Computed values

1. ferroelectric LiTaO3: PBEsol volume 11 Å³/atom; vs lab value: volume = 10.57 Å³/atom (293 K, diffraction)
2. orthorhombic Al2ZrO5 (space group Cmcm): rigid-ion Morse (force field) volume 11 Å³/atom